Calculated properties

crystal	space group	case	experimental value	theory	remark	result
Mn3Ge	Pm-3m	-	Mn3Ge (hexagonal, P63/mmc): ordered moment 2 μB (for Mn, neutron diffraction)	AM05	-	density of electronic states g(E) within roughly 0.2 eV on either side of the Fermi level 1.155 states/eV per atom; mean Fermi speed 1.874 10⁵ m/s; spin polarisation near the Fermi level 65.29 %; highest spin magnetic moment among all atomic sites 1.639 μB
Si4GeSn3	R3m	+0.8% (0001) biaxial strain	-	DFT (PBEsol)	-	density of electronic states g(E) within roughly 0.2 eV on either side of the Fermi level 0.172 states/eV per atom; E_strained − E_unstrained 1.120 meV atom⁻¹; half-trace of the in-plane stress tensor (compression negative) 0.972 GPa
RuCoNiSi6	P3m1	-	-	DFT (PBEsol)	-	density of electronic states g(E) within roughly 0.2 eV on either side of the Fermi level 0.375 states/eV per atom
Nd2CuO4-type La2PdO4	-	at 2 GPa	-	LAK	doubtful	density of electronic states g(E) within roughly 0.2 eV on either side of the Fermi level 0.216 states/eV per atom
LaTe	Fm-3m	lattice parameters set to InTe values	-	DFT (PBE)	-	density of electronic states g(E) within roughly 0.2 eV on either side of the Fermi level 0.626 states/eV per atom; mean Fermi speed 7.027 10⁵ m/s; Drude plasma energy ħω_p averaged over directions 5.271 eV; ⟨ρλ⟩ (orientational average) 13.14 10⁻¹⁶ Ω m²
Cd5SeTe4	I4/mmm	at 3 GPa	-	DFT (LDA)	-	density of electronic states g(E) within roughly 0.2 eV on either side of the Fermi level 0.417 states/eV per atom
HfNb3WC5	R3m	+1% (0001) biaxial strain	-	DFT (r2SCAN)	-	density of electronic states g(E) within roughly 0.2 eV on either side of the Fermi level 0.290 states/eV per atom
NbWSe4	Cm	-	-	DFT (LDA)	-	density of electronic states g(E) within roughly 0.2 eV on either side of the Fermi level 0.519 states/eV per atom
Fe6Ga2C	P4/mmm	-	-	DFT (LDA)	-	density of electronic states g(E) within roughly 0.2 eV on either side of the Fermi level 0.796 states/eV per atom; spin polarisation near the Fermi level -62.06 %; highest spin magnetic moment among all atomic sites 2.240 μB
Pb2TiNbO6	P4/mmm	-	-	TPSS	-	density of electronic states g(E) within roughly 0.2 eV on either side of the Fermi level 0.250 states/eV per atom; spin polarisation near the Fermi level 7.22 %; highest spin magnetic moment among all atomic sites 0.202 μB
cubic Pt3Al	-	+1.6% (001) biaxial strain, out-of-plane dimension fixed	-	DFT (r2SCAN)	-	density of electronic states g(E) within roughly 0.2 eV on either side of the Fermi level 0.685 states/eV per atom; mean Fermi speed 3.879 10⁵ m/s; half-trace of the in-plane stress tensor (compression negative) 7.989 GPa
LiLaSnP2	Pmmm	lattice parameters set to LiLaPbP2 values	-	WC	-	density of electronic states g(E) within roughly 0.2 eV on either side of the Fermi level 0.303 states/eV per atom
TiMoCo6	P-6m2	-	-	DFT (LDA)	-	density of electronic states g(E) within roughly 0.2 eV on either side of the Fermi level 0.995 states/eV per atom
HfMoSe4	Cmmm	-	-	WC	-	density of electronic states g(E) within roughly 0.2 eV on either side of the Fermi level 0.756 states/eV per atom
bcc Ta	-	-	-	DFT (PBE)	-	density of electronic states g(E) within roughly 0.2 eV on either side of the Fermi level 1.357 states/eV per atom; mean Fermi speed 5.847 10⁵ m/s
ZrGeSi	Fdd2	at 1.5 GPa	-	DFT (r2SCAN)	-	density of electronic states g(E) within roughly 0.2 eV on either side of the Fermi level 0.302 states/eV per atom
VCoNiSi	I-4m2	at 16 GPa	-	DFT (PBE)	doubtful	density of electronic states g(E) within roughly 0.2 eV on either side of the Fermi level 0.647 states/eV per atom
PdPb2	I4/mcm	at 1 GPa	PdPb2 (I4/mcm) at ambient pressure: melting point 735 K	DFT (PBEsol)	-	density of electronic states g(E) within roughly 0.2 eV on either side of the Fermi level 0.484 states/eV per atom; melting temperature 784.2 K
W7Re	P-4m2	-	-	r2SCAN+SOC	doubtful	density of electronic states g(E) within roughly 0.2 eV on either side of the Fermi level 0.487 states/eV per atom
ScNiO3	P4mm	at 4.5 GPa	-	PBE+D2	-	density of electronic states g(E) within roughly 0.2 eV on either side of the Fermi level 0.275 states/eV per atom
SrPtZn	Ima2	-	-	DFT (PBE)	-	density of electronic states g(E) within roughly 0.2 eV on either side of the Fermi level 0.430 states/eV per atom
NbC	P-6m2	lattice parameters set to NbN values	-	DFT (PBEsol)	-	density of electronic states g(E) within roughly 0.2 eV on either side of the Fermi level 0.708 states/eV per atom; mean Fermi speed 4.176 10⁵ m/s
HgBi3	I4/mmm	-	-	DFT (PBE)	doubtful	density of electronic states g(E) within roughly 0.2 eV on either side of the Fermi level 0.551 states/eV per atom
Ni2ZnGe	Fm-3m	at 3 GPa	-	rev-vdW-DF2	-	density of electronic states g(E) within roughly 0.2 eV on either side of the Fermi level 0.484 states/eV per atom; mean Fermi speed 6.277 10⁵ m/s